First-principles data

When Sc2InGaO6 (Cm, #8) (uniaxial strain ∥ [010]: -0.75%) is calculated with PBE, the cell length a is 11.47 Å, the unit-cell parameter b is 3.193 Å, the unit-cell edge length c is 6.974 Å, the theoretical density is 5.003 g cm⁻³, the average nearest-neighbor distance ⟨d_NN⟩ is 2.005 Å and the shortest bond length from In to its first coordination sphere is 2.047 Å. We ran PBEsol on InVSi2S2 (P4mm, #99) (remark: doubtful: it includes the strain energy of another functional's geometry) and found that its ΔH_f is -0.3 eV atom⁻¹. When PbCdBr4 (P2/m, #10) is calculated with GLLB-SC, the conduction-band effective mass is 0.92 mₑ. We ran PBEsol on Cu2GaInO4 (P-3m1, #164) and found that its lowest zone-center optical phonon frequency (negative if imaginary) is 41.26 cm⁻¹. When NaAgCl2 (P4/mmm, #123) is calculated with PBE, the calculated minimum direct energy gap is 3.111 eV. We ran LDA on CuAlI3Br (Cm, #8) and found that its hole eff. mass (directional harmonic avg.) is 0.801 mₑ. We ran r2SCAN on Cd3Hg2ZnTe6 (P3m1, #156) and found that its mean atomic volume is 34 A^3/atom. When Ca2Au3Sb3O8 (R32, #155) is calculated with r2SCAN, the average DOS within approximately ±0.4 eV of the Fermi level is 0.341 states/eV per atom. We ran PBE on Ti2SiGe (P2/m) and found that its ΔH_f is -0.5 eV atom⁻¹. We ran PBE on MoNbN2 (P-6m2, #187) (shear strain of +1.12% between the [0001] and [11-20] directions) and found that its average DOS within approximately ±0.2 eV of the Fermi level is 0.474 states/eV per atom, its mean Fermi speed is 3.806 10⁵ m/s, its strain energy is 0.388 meV per atom and its shear stress τ is 1.105 GPa. When TaNb5N6 (P-62m) (+1.6% biaxial strain in the (0001) plane, other dimensions held) is calculated with r2SCAN, the average DOS within approximately ±0.4 eV of the Fermi level is 0.191 states/eV per atom. We ran PET-OMat-S (machine-learned potential) on SnGeSb4Se8 (Cm) (+1.5% biaxial strain in the (010) plane) and found that its mean atomic volume is 30 A^3/atom. We ran PET-MAD-S 1.6 (machine-learned potential) on HfZrTiN3 (P3m1) (-1% uniaxial strain along [0001]) and found that its mean atomic volume is 11 A^3/atom. When cubic aluminum nitride (F-43m, #216) is calculated with PET-MAD-S 1.6 (machine-learned potential), the mean atomic volume is 10 A^3/atom. When AlN (P63mc) is measured, the volume is 10.43 Å³/atom (diffraction). We ran PBE on SrCa2MgSi2 (Pmn21) and found that its ΔH_f is -0.3 eV atom⁻¹. We ran PBE on YMn4Ni (Cmcm, #63) and found that its ΔH_f is 0.2 eV atom⁻¹. We ran HSE06@PBE on Cs2CdSeSO6 (R3m, #160) and found that its calculated minimum direct energy gap is 4.908 eV. We ran PBE+D3(BJ) on TaMoS4 (P-6m2, #187) and found that its mean atomic volume is 18 A^3/atom. We ran PBE+D3(BJ) on Sn4S7Se (Pm, #6) (uniaxial strain ∥ [100]: -1.5%) and found that its cell length a is 6.289 Å, its unit-cell parameter b is 3.702 Å, its unit-cell edge length c is 11.75 Å, its theoretical density is 4.725 g cm⁻³, its average nearest-neighbor distance ⟨d_NN⟩ is 2.576 Å and its shortest bond length from Sn to its first coordination sphere is 2.561 Å. When Ta4Si3Ge (Pmmm) (at 10 GPa) is calculated with PBEsol, the average DOS within approximately ±0.2 eV of the Fermi level is 0.402 states/eV per atom. When a sheet of InGaS2 is calculated with HSE06, the ionization potential (IP) is 6.9 eV. We ran rev-vdW-DF2 on ZnGe2SnTe5 (P3m1, #156) and found that its mean atomic volume is 28 A^3/atom. When GaAlN2 (P3m1, #156) is calculated with PBEsol, the mean atomic volume is 11 A^3/atom. We ran HSE06@PBE on BaCaZr2O6 (P4/mmm) and found that its calculated minimum direct energy gap is 5.141 eV. When In2AlSb3 (I-4m2, #119) is calculated with MACE-MPA-0 (machine-learned potential), the elastic stiffness coefficient c44 is 26.82 GPa, the ν_H is 0.308, the Vickers hardness (empirical model) is 2.894 GPa, the speed of sound (longitudinal, polycrystalline) is 3.687 km/s, the polycrystalline transverse sound velocity is 1.941 km/s and the Debye temperature from elastic constants is 199.8 K. We ran PBEsol on PtNiSi2 (Pmn2_1, #31) (uniaxially strained by +1% along [010], zero transverse strain) and found that its average nearest-neighbor distance ⟨d_NN⟩ is 2.350 Å, its shortest bond length from Pt to its first coordination sphere is 2.350 Å and its distance from platinum to the furthest atom in its first coordination sphere is 2.821 Å. When Ge2S3Se (P3m1) is calculated with r²SCAN+D3(BJ) (remark: doubtful: the gap is so narrow that the bands may be inverted), the hole eff. mass (directional harmonic avg.) is 1.128 mₑ. We ran PBE on WGeSiO6 (P2, #3) (uniaxial strain ∥ [001]: -1.5%) and found that its distance from silicon to the furthest atom in its first coordination sphere is 1.643 Å and its strain averaged over the two transverse directions is 0.485 %. When scotlandite (lead(II) sulfite) (uniaxial strain ∥ [001]: +1%) is calculated with PET-OMat-S (machine-learned potential), the mean atomic volume is 15 A^3/atom. Experimentally, unstrained PbSO3 (P21/m) has a volume of 14.77 Å³/atom (diffraction). We ran PBE0@PBE on 6H-SiC (P63mc) and found that its calculated energy gap is 3.6 eV. In the lab, it shows a band gap of 2.9 eV (6H, 298 K). When Cd4SSe2Te (P3m1, #156) (+0.75% equibiaxial strain in (0001)) is calculated with PW91 (remark: doubtful: the gap is so narrow that the bands may be crossed or inverted), the calculated minimum direct energy gap is 0.051 eV. When Ca4Mn3O10 (I4/mmm) is calculated with PBE+U, the highest spin magnetic moment among all atomic sites is 2.940 Bohr magnetons.